First-principles data

DFT-r2SCAN run on CsNbMoN₄ (P31c, trigonal) finished: formation energy = -0.73 eV per atom
r2SCAN with independent particles and HSE06's gap run on W₂Sb₃O₉(BO₃) (P1, triclinic) finished: electronic permittivity by independent particles = 4.33, Abbe number = 19.0, spread of the onset of absorption between polarisations = 0.14 eV, limiting solar efficiency of a film 500 nm thick = 0.4 %, absorption coefficient at 589 nm = 0.00 per μm
DFT-PBEsol run on Hf4Ti2C (R-3m) finished: logarithmic mean energy of the phonons that couple = 14.9 meV, product of λ and the phonons' mean square energy = 182 meV²
DFT-r2SCAN run on Ru₂Be₃ (P4/mbm, tetragonal) finished: density = 7.66 g/cm³, energy above competing phases = -36 meV/atom, cohesive energy = 5.22 eV/atom, states at Fermi level = 0.07 per eV per atom
r2SCAN+rVV10 run on NaMo₃S₃ (Imma, orthorhombic) finished: formation energy = -0.82 eV per atom
DFT (LDA) run on LiBiSb (F-43m) finished: net magnetic moment = 0.00 μB per atom
Boltzmann equation in PET-MAD (on a structure that the potential relaxed and DFT didn't) run on Ba₂RhTaO₆ (Fm3̄m, cubic), temperature: 300 finished: mean lattice thermal conductivity at 300 K by the Boltzmann equation in a learned potential = 9.00 W/(m K), lattice thermal conductivity in its best direction at 300 K by the Boltzmann equation in a learned potential = 9.00 W/(m K), lattice thermal conductivity in its worst direction at 300 K by the Boltzmann equation in a learned potential = 9.00 W/(m K), ratio of the best direction's lattice thermal conductivity to the worst's at 300 K by the Boltzmann equation in a learned potential = 1.00, mean lattice thermal conductivity with one isotope of each element at 300 K by the Boltzmann equation in a learned potential = 9.10 W/(m K), mean width of the phonons, as a share of their frequency, at 300 K by the Boltzmann equation in a learned potential = 1.5 %
r2SCAN+rVV10 run on Bi₂I₅Cl (Cm, monoclinic) finished: energy above competing phases = 44 meV/atom
r2SCAN+rVV10 run on Li2ThN2 (P-3) finished: density-of-states mass of the electrons = 3.60 mₑ, electron mass in the lightest direction = 1.40 mₑ, electron mass in the heaviest direction = 1.55 mₑ, electrons' distance to the next band at their edge = 0.06 eV, density-of-states mass of the holes = 1.04 mₑ, hole mass in the lightest direction = 0.95 mₑ
DFT-r2SCAN run on sodium hexafluoroarsenate(V) (Cm, monoclinic) finished: formation energy = -2.54 eV per atom
DFT-r2SCAN run on KBe₂Sb₂ (I4/mmm, tetragonal) finished: phonon-limited resistivity at 300 K along the best direction in r2SCAN = 22.95 μΩ cm, ratio of the highest to the lowest resistivity by direction in r2SCAN = 321.14, phonon-limited resistivity at 77 K by Ziman's formula = 6.73 μΩ cm, rise of the phonon-limited resistivity with temperature at 300 K in r2SCAN = 0.367 % per K, Drude lifetime of the electrons at 300 K in r2SCAN = 6.7 fs, plasma energy in r2SCAN = 4.60 eV
DFT-r2SCAN run on LaCu2In (Fm-3m) finished: volume = 20.1 Å³ per atom [measured: volume = 20.14 Å³/atom (diffraction)]